Calculated properties

compound  symmetry  case  measured  theory  calculated band gap [eV]
wurtzite CdSe  P63mc  -  band gap 1.74 eV (hexagonal)  PBE0@PBE  2.18
Zn2CdHgS4  P-42m, tetragonal  -  -  PBEsol  1.07
SnSSe  P3m1  sheet, 4 layers  SnSSe (alloy, P-3m1): band gap 1.59 eV (nanostructure, diffuse reflectance)  HSE06@PBE  1.27
ZrTiS4  P21/m, monoclinic  (010)-oriented surface, 7.3 Å slab  -  PBEsol  0.93
hcp Hf  -  (0001)-oriented surface, 7.6 Å slab  bulk Hf (hcp, P63/mmc): band gap 0 eV (a metal, no gap)  WC  0.00
R8 Ge  -  (11-20)-oriented surface, 17.3 Å layer with hydrogen surface passivation  -  PBE  0.00
TaSnSe4  -  sheet  -  WC  0.00
BiSb3Se2Te4  Pm, monoclinic  nanosheet, 1-layer  -  PBE+D3  0.94
Cd3SSe2  Imm2, orthorhombic  -  -  PBEsol  0.57
MgZn4O5  Cm, monoclinic  -  Mg0.2Zn0.8O (wurtzite, P63mc): band gap 3.58 eV (film, 300 K, UV-Vis transmittance and reflectance)  PBEsol  1.05
M'-YTaO4  P2/c  (010) surface, 5.4 Å film  bulk YTaO4 (P2/c): band gap 5.1 eV (powder, absorption edge and luminescence excitation)  HSE06@PBE  6.64
Cs4Tl3InI8  P-3m1, trigonal  -  -  HSE06@PBE  3.21
ZnSiO3  C2/m  -  -  PBEsol  2.82
cubic InN  -  (110)-oriented surface, 12.5 Å slab  bulk InN (zincblende, F-43m): band gap 0.61 eV (direct)  AM05  0.43
TiNiGe  Pnma, orthorhombic  (010)-oriented surface, 7.5 Å slab  -  PBEsol  0.00
GeSiN2O  Cm  (010) surface, 6.0 Å film  -  RPBE  1.79